Simulation summary

According to SevenNet-l3i5 (machine-learned potential), cubic WO3 (uniaxial [001] strain of +1.6%, laterally clamped) has an E_strain of 6.413 meV/atom and a stress along the uniaxial loading direction (positive for tension) of 8.680 GPa. At the GGA-PBE level, SrMgCuP2 (space group P3m1) (remark: without LO-TO splitting) shows a highest Γ-point phonon frequency of 365 cm⁻¹. At the r²SCAN level, K2TiMoO6 (space group P4/mmm) (P = 5 GPa) shows a cell volume per atom of 11.8 Å^3/atom. According to EAM (force field), MgAg (space group R-3m) (remark: doubtful: it relaxed to a cell whose proportions differ from the given one's by over 8%) has a bulk modulus B0 of 64 GPa. When MgAg (Pm-3m) is measured, the bulk modulus is 66.2 GPa (single crystal, 250 K, adiabatic). At the LDA level, NbMoSe2Te2 (space group P-6m2) (remark: doubtful: it includes the strain energy of another functional's geometry) shows a ΔEf of -0.60 eV atom⁻¹. According to GGA-PBEsol, CoNiSi4 (space group R-3m) has an a-axis length of 3.768 angstrom, a c of 18.50 angstrom, a ρ of 5.034 g/cm3 and a nearest-neighbor distance averaged over all atoms of 2.290 angstrom. At the PET-OMat-S (machine-learned potential) level, TiVSi4 (space group Amm2) ((010) in-plane biaxial strain of -2.4%) shows a cell volume per atom of 13.4 Å^3/atom. According to GGA-PBEsol, ZnSiN2 (space group P3m1) (remark: without LO-TO splitting) has a highest Γ-point phonon frequency of 1001 cm⁻¹.